Simulation summary

| compound | space group | system | theory | remark | result | observed |
|---|---|---|---|---|---|---|
| SnGe₃O₈ | C2/m | - | optB86b-vdW+U | - | electron effective mass m* 0.19 m0 | - |
| GaAlIn₂Sc₂N₆ | Pm | - | PW91 | - | calculated minimum direct band gap 1.722 eV | - |
| PbSi₃C₂Ge₂ | P3m1 | - | PET-OMat-S (machine-learned potential) | - | compression modulus 87 GPa | - |
| InSc₃YN₅ | R3m | - | DFT (PBE) | - | c13 86.30 GPa; c33 364.2 GPa; c44 102.3 GPa; Poisson's ratio (Voigt–Reuss–Hill average) 0.232; longitudinal wave velocity of the polycrystalline aggregate 7.870 km/s; polycrystalline transverse sound velocity 4.647 km/s | - |
| SnNbBa₂O₆ | P4/mmm | -0.8% biaxial strain parallel to (110) | DFT (PBE) | - | volume per atom 14.7 A^3/atom | - |
| zinc blende boron monophosphide | - | -2.4% biaxial strain parallel to (110) | DFT (PBEsol) | without LO-TO splitting | highest phonon wavenumber at q = 0 (without LO–TO splitting) 858 cm^-1 | unstrained BP (zinc blende, F-43m): highest zone-centre phonon = 794 cm⁻¹ (300 K, Raman scattering) |
| MoWN₂ | Pmm2 | +1% biaxial strain parallel to (010) | DFT-LDA | - | DOS within ~0.2 eV of EF 0.507 states/eV per atom; Fermi velocity averaged over the Fermi surface 5.649 10⁵ m/s; strain energy Es 3.659 meV/atom; ⟨σ∥⟩ (tension positive) 6.750 GPa | - |
| CuAu-I InAlAs₂ | - | +1.6% [110] uniaxial strain | PBEsol+D3 | - | hole effective mass mh* harmonically averaged over directions 0.118 m0; strain energy Es 1.138 meV/atom; longitudinal stress in uniaxial tension (+) or compression (−) 0.952 GPa | - |
| W₄S₅Se₃ | Pm | ordering with Pm symmetry, 25% of pairs unlike | GFN1-xTB (tight binding) | - | volume per atom 17.7 A^3/atom | - |
| tantalum tetratelluride (TaTe₄) | P4/mcc | - | DFT (PBEsol) | - | Poisson's ratio (Voigt–Reuss–Hill average) 0.272; longitudinal wave velocity of the polycrystalline aggregate 2.893 km/s; polycrystalline transverse sound velocity 1.618 km/s; Debye temperature ΘD from the average sound velocity 175.0 K | - |
| YInN2 | P4/nmm | +1.5% biaxial strain in the (001) plane, other dimensions held | HSE06@PBE | - | calculated minimum direct band gap 1.773 eV | - |
| Y₂MgGeS₆ | P6̄m2 | 2 GPa | DFT-LDA | - | volume per atom 21.8 A^3/atom | - |